DFT results

compound  symmetry  case  theory  V/N [Å³/atom]  measured
tetragonal strontium carbide  -  uniaxial strain ε = +3% along [001]  PBEsol  18.9  unstrained SrC2 (I4/mmm): volume = 19.09 Å³/atom (diffraction)
Ti3Mo3C2N4  P-3m1, No. 164  -  PBEsol  10.0  -
Al3PAs2  P3m1, No. 156  -  PBE+D3(BJ)  21.9  -
Pb2ZrHfO6  R3m  -  r²SCAN  14.4  -
Ti2WCN2  P3m1, No. 156  -  PET-OMAD-S (machine-learned potential)  9.7  -
TiNbSi2  Immm  -0.5% biaxial strain in the (001) plane  PET-MAD-S 1.6 (machine-learned potential)  15.0  -
M'-yttrium tantalate  -  -  PET-MAD-S 1.6 (machine-learned potential)  12.3  volume = 12.21 Å³/atom (diffraction)
RhCu  R-3m, No. 166  P = 12 GPa  r²SCAN  12.2  -
Co7Ge4  P-6m2, No. 187  +1.5% (0001) biaxial strain  SevenNet-0 (machine-learned potential)  12.6  -
MgMn4S6  R-3, No. 148  -  r²SCAN  17.6  -
Pb4Se3Te  Imm2, No. 44  -  PBEsol  36.6  -
Zn2Br3I  P-6m2, No. 187  -  SevenNet-0 (machine-learned potential)  31.6  -
α-nickel(II) sulfide  -  starting from the P63/mmc structure  MACE-MPA-0 (machine-learned potential)  13.5  volume = 13.60 Å³/atom (diffraction)
thortveitite-type magnesium pyroarsenate  -  uniaxial strain ε = +2% along [100]  PBE  12.4  unstrained Mg2As2O7 (C2/m): volume = 11.77 Å³/atom (diffraction)
Ba3Si6N2O12  P-3, No. 147  uniaxial strain ε = -1% along [1-100]  PBEsol  13.6  -
1T-VS2  P-3m1  -  rVV10  17.7  -